DFT results

Crystal & Symmetry & System & experiment & Method & Remark & Result \\
\hline
hafnium tin oxide HfSnO$_4$ & P$\bar{4}$2$_1$m & Ge replacing Hf (Ge$_\text{Hf}$), 1 out of 4 & - & PBEsol+U & - & computed widest gap near the Fermi level 2.045 eV; computed gap between filled and empty levels 2.045 eV \\
scandium indium gallium nitride Sc$_6$InGa$_2$N$_9$ & P$\bar{3}$1m & - & - & PET-OMat-S+D3(BJ) (machine-learned potential) & - & bulk modulus 203 GPa \\
aluminum hafnium carbide Al$_4$Hf$_2$C$_5$ & R$\bar{3}$m & - & - & AM05 & - & density of states within about 0.4 eV of the Fermi level 0.148 states/eV per atom \\
indium aluminum nitride In$_2$AlN$_3$ & Cmc2$_1$ & - & - & HSE06@PBE & - & computed smallest direct gap 1.849 eV \\
GeTiO3 & - & Sb substituting for Ge in a sheet, 1 in 6 & - & DFT (LDA) & doubtful & electron affinity 3.71 eV \\
MgCuAs & P4/nmm & (001) surface, 19.0 Å film & - & DFT-PBE & - & surface energy 0.55 J/m2 \\
barium platinum silicide BaPtSi$_3$ & I4mm & - & - & DFT-PBEsol & - & volume 19.2 Å³/atom \\
scandium gallium aluminum nitride Sc$_2$GaAlN$_4$ & P3m1 & neutral N self-interstitial (N$_\text{i}$), 32-atom supercell & - & DFT-PBEsol & - & net spin moment of the cell 1 μB; largest spin moment on one atom 0.256 μB \\
FeB-type TiSi & Pnma & (010) surface, 5.5 Å film & - & DFT-PBE & - & density of states within about 0.2 eV of the Fermi level 0.609 states/eV per atom \\
RbNaH$_2$O$_2$ & Pm & Ba replacing Rb (Ba$_\text{Rb}$), 1 out of 6 & - & PBE+D3 & doubtful: it includes the strain energy of another functional's geometry & substitution energy -1.47 eV \\
zinc telluride & - & film, in (10$\bar{1}$0) orientation,, ca. 7 Å thick & - & PBE+D3(BJ) & - & computed band gap 1.83 eV \\
wurtzite gallium(III) arsenide & P6$_3$mc & - & GaAs (F-43m): volume 22.59 Å³/atom (diffraction) & PW91 & - & volume 23.9 Å³/atom \\
In$_3$GaTe$_2$Se$_2$ & P3m1 & Ge replacing In (Ge$_\text{In}$) (next to 1 In and 3 Te), 1 out of 12 & - & r2SCAN+D3(BJ) & doubtful: the moment doesn't fit the electron count, so bands are partly filled on this k-mesh & computed widest gap near the Fermi level 0.217 eV; computed gap between filled and empty levels 0.000 eV \\
Zr4Al2CN & P-3m1 & B substituting for C, 1 in 4 & - & optB88-vdW & doubtful: it includes the strain energy of another functional's geometry & substitution energy 1.28 eV \\
intermetallic Ag$_3$Zn$_3$Sn$_2$ & Pm & Al replacing Zn (Al$_\text{Zn}$) (site 1 of 3), -0.5% biaxial strain in the (010) plane (indexed on the ordered cell), 8.33% Al doping & - & WC & - & density of states within about 0.4 eV of the Fermi level 0.292 states/eV per atom \\
ordered Ge$_{0.5}$Si$_{0.5}$O$_2$ (001) & C2 & 19.0-Å-thick slab & - & DFT (r2SCAN) & - & mean distance to the nearest neighbour 1.644 Å; distance between the film's outermost nuclei 18.41 Å; shortest distance between two atoms 1.609 Å \\